Calculated properties

HISS gives a N(O) center (site 2 of 4) in monazite LaPO4 (1 of 16 replaced) (remark: doubtful) a computed widest DOS gap near the Fermi level E_F of 3.826 eV. When undoped LaPO4 (P21/c) is measured, the band gap is 8.7 eV.

optPBE-vdW predicts that Se substituting for Cl (2-fold site) in TaOCl2Br in C2/m (1 in 12) (remark: doubtful) has a computed widest DOS gap near the Fermi level E_F of 1.298 eV.

HSE06 predicts that a Pt(Cu) center in ordered CuBS1.5Se0.5 in C2 (1 of 8 replaced) has a computed widest DOS gap near the Fermi level E_F of 1.512 eV and a computed highest occupied to lowest unoccupied eigenvalue gap of 0.000 eV.

PBEsol+D3(BJ) predicts that a Sb(Hg) center in BeHgS2 in R3m (1 of 13 replaced) has a computed widest DOS gap near the Fermi level E_F of 0.876 eV and a computed highest occupied to lowest unoccupied eigenvalue gap of 0.000 eV.

vdW-DF-cx predicts that zinc-site vanadium (site 2 of 2) in 4H-ZnS in P6_3mc (1 of 16 replaced) has a computed widest DOS gap near the Fermi level E_F of 1.291 eV and a computed highest occupied to lowest unoccupied eigenvalue gap of 0.018 eV. In the lab, undoped ZnS (4H, P63mc) shows a band gap of 3.85 eV.

GW (G0W0@PBE) predicts that a neutral V(Te) center in ordered KNa0.5Li0.5Te in P-4m2 (24 atoms per supercell) has a computed widest DOS gap near the Fermi level E_F of 1.425 eV and a computed highest occupied to lowest unoccupied eigenvalue gap of 1.377 eV.

HSE06 gives a neutral Al-on-Sb antisite (next to 1 Al and 3 Ga) in Ga5Al3As6Sb2 in Pm (32-atom cell) a computed widest DOS gap near the Fermi level E_F of 0.514 eV and a computed highest occupied to lowest unoccupied eigenvalue gap of 0.000 eV.

DD-RSH-CAM gives an Au(Mg) center in alpha-Mg2C3 (1 of 12 replaced) (remark: doubtful: the run may have ended in a false, metastable or unconverged electronic or spin state) a computed widest DOS gap near the Fermi level E_F of 1.587 eV, a computed highest occupied to lowest unoccupied eigenvalue gap of 0.000 eV, a net spin magnetisation per cell of 0.250 Bohr magnetons and a highest spin moment of any atom of 0.039 Bohr magnetons.

HSE12 gives a neutral V(Bi) center (5-fold site) in a sheet of Bi2Te3 (30 atoms per supercell) a computed widest DOS gap near the Fermi level E_F of 1.230 eV, a computed highest occupied to lowest unoccupied eigenvalue gap of 1.230 eV, a net spin magnetisation per cell of 1 Bohr magnetons and a highest spin moment of any atom of 0.394 Bohr magnetons.

RS-DDH gives orthorhombic perovskite ScCrO3 (remark: not the ground state) a computed widest DOS gap near the Fermi level E_F of 3.751 eV, a computed highest occupied to lowest unoccupied eigenvalue gap of 3.751 eV and a highest spin moment of any atom of 2.548 Bohr magnetons. Experimentally, ScCrO3 (Pnma) has an ordered moment of 2.7 μB (for Cr, at 1.5 K, by neutron diffraction, on a powder).

PBEsol predicts that a P(O) center (3-fold site) in a sheet of PdSeO3 (1 of 18 replaced) has a computed widest DOS gap near the Fermi level E_F of 0.531 eV and a computed highest occupied to lowest unoccupied eigenvalue gap of 0.531 eV.

DD-RSH-CAM predicts that Na4NpO5 in I4/m (remark: doubtful) has a computed widest DOS gap near the Fermi level E_F of 6.156 eV.